Calculations on SeZn [P4<sub>2</sub>/mnm] with r²SCAN yield a volume of 23.9 A^3/atom. Measurements on SeZn (F-43m) find a volume of 22.76 Å³/atom (diffraction).
Calculations on F<sub>6</sub>In<sub>2</sub>V [C2/m] (AFM, alternating (010) planes) with PBE0 yield a highest spin magnetic moment among all atomic sites of 1.005 μB.
With HSE, we obtain for AsCs<sub>3</sub>O<sub>4</sub> [Imm2] a volume of 24.5 A^3/atom. In the lab, AsCs3O4 (Pnma) shows a volume of 23.30 Å³/atom (diffraction).
With BEEF-vdW, we obtain for Co<sub>4</sub>Sc<sub>2</sub>TiZr [P4/mmm] a D(E) averaged from about 0.2 eV below to about 0.2 eV above E<sub>F</sub> of 0.503 states/eV per atom, a DOS spin polarization near E<sub>F</sub> of 53.12 % and a highest spin magnetic moment among all atomic sites of 0.885 μB.